DFT results

DFT-r2SCAN run on Nb5Se4 in I4/m, Ni incorporated on the Nb sublattice (NiNb) (7-fold site), 1 out of 15 finished: lattice constant a = 9.872 Å, lattice constant c = 3.490 Å, mean distance from the doped site to its 7 nearest neighbours = 2.715 Å, change in volume per atom = -0.253 %
DFT-HSE06 run on Ga3La2PdZn4 in P-4m2 finished: density of states within about 0.4 eV of the Fermi level = 0.347 states/eV per atom
rev-vdW-DF2 run on ordered Si0.25Ge0.75S in C2 (remark: doubtful: the cell and its end members may not have kept one structure) finished: energy of mixing from SiS and GeS in the Imma structure = 2.707 meV/atom
BEEF-vdW run on Cu3FeNi2Pd in P1 finished: density of states within about 0.4 eV of the Fermi level = 0.774 states/eV per atom, spin polarisation near the Fermi level = -50.05 %, largest spin moment on one atom = 2.886 μB
DFT-r2SCAN run on Au2BaGaSi in Cmme, Pd incorporated on the Au sublattice (PdAu) (4-fold site), 1 out of 12 finished: lattice constant a = 6.447 Å, lattice constant b = 6.463 Å, lattice constant c = 10.47 Å, mean distance from the doped site to its 4 nearest neighbours = 2.563 Å, change in volume per atom = -0.547 %
r²SCAN+rVV10 run on GeSe, Al substituting for Ge in a sheet, 3.7% Al (remark: doubtful) finished: ionization potential = 4.96 eV
Hartree-Fock run on alpha-nickel molybdate in C2/m, Nb incorporated on the Mo sublattice (NbMo) (site 2 of 2), x_Nb = 25% finished: net spin moment of the cell = 7 μB, largest spin moment on one atom = 1.872 μB
MGGAC run on Al2Fe3Si3 in P-1, Sn incorporated on the Si sublattice (SnSi) (11-fold site), x_Sn = 8.33% finished: calculated widest gap near the Fermi level = 0.485 eV, calculated gap between filled and empty levels = 0.485 eV [measured: undoped Al2Fe3Si3 (P-1): band gap = 0.18 eV (polycrystal, Arrhenius plot of resistivity)]
OFR2 run on Al2Ba3Sn2 in Immm (remark: doubtful: it includes the strain energy of another functional's geometry) finished: energy of formation = -0.62 eV per atom
DFT-PBEsol run on Co3CuPd2Se8 in R3m, Bi incorporated on the Pd sublattice (BiPd) (4-fold site), 1 out of 4 finished: density of states within about 0.4 eV of the Fermi level = 0.512 states/eV per atom
DFT-PBEsol run on Au2Cu3Pt2 in P-1 (remark: doubtful: it relaxed to a cell whose proportions differ from the given one's by over 8%) finished: volume = 14.2 Å³ per atom
DFT-r2SCAN run on Si7Zr10 in P-31m, neutral C at an interstitial site (C_i), 34-atom supercell finished: largest shift of a host atom = 0.181 Å
r²SCAN-L run on CoIr3Ti2 in R-3m (remark: doubtful: it includes the strain energy of another functional's geometry) finished: energy of formation = -0.42 eV per atom
DFT-PBEsol run on Ca2Pt3CuAl4 in P-4m2, neutral Al vacancy (site 1 of 3), 30-atom cell (remark: doubtful: it relaxed to a cell whose proportions differ from the given one's by over 8%) finished: density of states within about 0.4 eV of the Fermi level = 0.479 states/eV per atom
DFT-HSE06 run on lithium peroxide in C2/m finished: volume = 8.8 Å³ per atom [measured: LiO (P63/mmc): volume = 8.47 Å³/atom (diffraction)]
DFT-r2SCAN run on AlGaK2Se4 in C2 finished: energy of formation = -1.21 eV per atom
MACE-MPA-0+D3(BJ) (machine-learned potential) run on AgAlTe2 in I-42d, Ru substituting for Ag, 1 in 8 finished: substitution energy = 1.89 eV
HSE06+D3 run on Cd2H2O3 in P-3m1, 2D sheet, thickness 1 layer finished: ionization potential = 4.64 eV
DFT-r2SCAN run on indium(III) chloride, Ti incorporated on the In sublattice (TiIn) in a sheet, 1 out of 8 finished: ionization potential = 5.88 eV
SevenNet-0 (machine-learned potential) run on Fe5Ni in P-1 finished: bulk modulus = 140 GPa
DFT-PBEsol run on ZnTiNb2O8 in P2, Cd substituting for Zn, 1 in 4 finished: substitution energy = 0.72 eV
DFT-r2SCAN run on Cr2Mg2O7 in C2/m, (110) slab, 4.9-Å-thick slab finished: mean distance to the nearest neighbour = 1.747 Å, distance between the film's outermost nuclei = 4.171 Å, shortest distance between two atoms = 1.678 Å
DFT-HSE06 run on F6Li2Te in P-31m, (10-10) slab, 13.1-Å-thick slab finished: calculated band gap = 5.46 eV
DFT-PBEsol run on As2GaIn2P in Pm finished: volume = 25.3 Å³ per atom